First-principles data

With HSE03, we obtain for N_O (site 2 of 2) in Al3ScO6 [R3, No. 146] (16.7% N doping) a calculated widest band gap in the vicinity of the Fermi level of 3.242 eV, a calculated ε(lowest unoccupied) − ε(highest occupied) of 2.071 eV, a total spin magnetic moment of the cell of 1 μ_B and a maximum site-projected spin moment of 0.550 μ_B.

Calculations on P_S in La2CaS4 [I-42d, No. 122] (1-in-16 replacement) with PBEsol yield a calculated widest band gap in the vicinity of the Fermi level of 1.086 eV and a calculated ε(lowest unoccupied) − ε(highest occupied) of 0.000 eV. In experiments on undoped La2CaS4 (Th3P4 type, I-43d), the band gap is 2.7 eV (powder).

Calculations on Nb substituting for Ti in HfTiO4 [Pmc21] (1 in 4) with vdW-DF (remark: doubtful: the moment doesn't fit the electron count, so bands are partly filled on this k-mesh) yield a calculated widest band gap in the vicinity of the Fermi level of 2.844 eV and a calculated ε(lowest unoccupied) − ε(highest occupied) of 0.000 eV. As measured, HfTiO4 (orthorhombic, Pbcn) has an optical gap of 3.42 eV (nanostructure, nanocrystalline sputtered film, allowed indirect transition, optical transmission).

Calculations on SnSi3O8 [P2/m] with HSE06@PBE yield a calculated widest band gap in the vicinity of the Fermi level of 4.647 eV and a calculated ε(lowest unoccupied) − ε(highest occupied) of 4.647 eV.

With PBE+D3(BJ), we obtain for Cl substituting for S (site 2 of 7) in W4S7Se [P3m1] (3.57% Cl) a calculated widest band gap in the vicinity of the Fermi level of 0.272 eV and a calculated ε(lowest unoccupied) − ε(highest occupied) of 0.000 eV.

Calculations on Va_O⁰ (site 1 of 6) in Ti2ZrPb3O9 [P4mm, No. 99] (simulation box of 30 atoms) with r²SCAN0 (remark: doubtful) yield a calculated widest band gap in the vicinity of the Fermi level of 2.531 eV.

Calculations on Ag_Cu in CuNaO2 [C2/m, No. 12] (1-in-6 replacement) with PBE (remark: doubtful) yield a calculated widest band gap in the vicinity of the Fermi level of 0.429 eV and a calculated ε(lowest unoccupied) − ε(highest occupied) of 0.429 eV.

Calculations on Se substituting for Cl (next to 6 K) in K2NaCl3 [P-3m1] (under +1.5% of biaxial strain in the (0001) plane ({111} on the underlying cubic axes), 8.33% Se) with PBEsol yield a calculated widest band gap in the vicinity of the Fermi level of 3.533 eV and a calculated ε(lowest unoccupied) − ε(highest occupied) of 0.000 eV.

With HSE06@PBE, we obtain for Va_Zn⁰ (4-fold site) in ZnSiO3 [Cm, No. 8] (simulation box of 40 atoms) (remark: doubtful: the cells may differ in a second way, such as a distortion that only some of them made, so their differences needn't come from the stated change) a calculated widest band gap in the vicinity of the Fermi level of 3.350 eV and a calculated ε(lowest unoccupied) − ε(highest occupied) of 3.350 eV.

Calculations on Cd2ZnSe2Te [P3m1, No. 156] with HSE06@PBE yield a calculated widest band gap in the vicinity of the Fermi level of 1.315 eV and a calculated ε(lowest unoccupied) − ε(highest occupied) of 1.315 eV.

With LDA, we obtain for F_O (site 3 of 4) in ordered Hf0.5Zr0.5O2 [P2_1/m, No. 11] (12.5% F doping) (remark: doubtful: the moment doesn't fit the electron count, so bands are partly filled on this k-mesh) a calculated widest band gap in the vicinity of the Fermi level of 3.645 eV and a calculated ε(lowest unoccupied) − ε(highest occupied) of 0.000 eV.

Calculations on Sb_Se (next to 3 In) in ordered In0.5Ga0.5Se [R3m, No. 160] (7.14% Sb doping) with r²SCAN+D3(BJ) yield a calculated widest band gap in the vicinity of the Fermi level of 0.272 eV and a calculated ε(lowest unoccupied) − ε(highest occupied) of 0.000 eV.

Calculations on Zn_Ga in ordered Al1.5Ga0.5O3 [Cm, No. 8] (1-in-4 replacement) with PBE yield a calculated widest band gap in the vicinity of the Fermi level of 3.703 eV and a calculated ε(lowest unoccupied) − ε(highest occupied) of 0.000 eV. Measurements on Al1.5Ga0.5O3 (alloy, R-3c) find a band gap of 7.88 eV (film, XPS energy-loss onset).

With mBJ, we obtain for Si_Al (site 2 of 2) in Al2GaN3 [P3m1, No. 156] (1-in-8 replacement) a calculated widest band gap in the vicinity of the Fermi level of 3.682 eV and a calculated ε(lowest unoccupied) − ε(highest occupied) of 0.000 eV. In experiments on Al2GaN3 (alloy, P63mc), the band gap is 4.87 eV (film, optical transmittance and reflectance).

With PBEsol, we obtain for S_P in 2H-AlP (25% S doping) (remark: doubtful) a calculated widest band gap in the vicinity of the Fermi level of 1.024 eV. When undoped AlP (phase not stated) is measured, the band gap is 2.45 eV (approximate).

With PBEsol, we obtain for BiGa2Se4 [P4/nnc, No. 126] a calculated widest band gap in the vicinity of the Fermi level of 1.835 eV and a calculated ε(lowest unoccupied) − ε(highest occupied) of 1.835 eV.

Calculations on a neutral O interstitial in rutile SnO2 [P42/mnm] (24-atom cell) with PBE0@PBE yield a calculated widest band gap in the vicinity of the Fermi level of 3.091 eV and a calculated ε(lowest unoccupied) − ε(highest occupied) of 3.091 eV. Measurements on undoped SnO2 (rutile, P42/mnm) find a band gap of 3.6 eV (single crystal).

Calculations on Va_Sb⁰ in Sb2Te3 [R-3m, No. 166] (simulation box of 35 atoms) with HSE06 yield a calculated widest band gap in the vicinity of the Fermi level of 0.277 eV, a total spin magnetic moment of the cell of 1 μ_B and a maximum site-projected spin moment of 0.070 μ_B. As measured, undoped Sb2Te3 (rhombohedral, R-3m) has a band gap of 0.3 eV.

With r²SCAN, we obtain for SnHfO4 [Cmmm] a calculated widest band gap in the vicinity of the Fermi level of 3.054 eV and a calculated ε(lowest unoccupied) − ε(highest occupied) of 3.054 eV.

Calculations on As_Se in SnSSe [P6_3mc, No. 186] ((0001) biaxial strain ε_∥ = +1.6% (ordered-cell indexing), 1 of 8 sublattice sites) with HSE06 (remark: doubtful: the k-mesh, or the interpolation on it, may be too coarse) yield a calculated widest band gap in the vicinity of the Fermi level of 0.266 eV, a calculated ε(lowest unoccupied) − ε(highest occupied) of 0.266 eV, a total spin magnetic moment of the cell of 1 μ_B and a maximum site-projected spin moment of 0.250 μ_B. As measured, SnSSe (alloy, P-3m1) has a band gap of 1.59 eV (nanostructure, diffuse reflectance).

With HSE06, we obtain for Zn substituting for Al in wurtzite AlN [P63mc] (12.5% Zn) a calculated widest band gap in the vicinity of the Fermi level of 4.326 eV, a calculated ε(lowest unoccupied) − ε(highest occupied) of 0.000 eV, a total spin magnetic moment of the cell of 0.999 μ_B and a maximum site-projected spin moment of 0.179 μ_B. Measurements on undoped AlN (adamantine, P63mc) find a band gap of 6.2 eV (300 K).

With vdW-DF-C09, we obtain for Ge_Si in α-quartz SiO2 (1-in-9 replacement) a calculated widest band gap in the vicinity of the Fermi level of 5.184 eV and a calculated ε(lowest unoccupied) − ε(highest occupied) of 5.184 eV. Measurements on undoped SiO2 (quartz, P3121) find a band gap of 9.0 eV (approximate).

Calculations on ScGeBi3Te7 [P3m1, No. 156] with rev-vdW-DF2 yield a calculated widest band gap in the vicinity of the Fermi level of 0.688 eV and a calculated ε(lowest unoccupied) − ε(highest occupied) of 0.688 eV.

With HSE06@PBE, we obtain for SnGeSi2O8 [Cmmm, No. 65] a calculated widest band gap in the vicinity of the Fermi level of 4.068 eV and a calculated ε(lowest unoccupied) − ε(highest occupied) of 4.068 eV.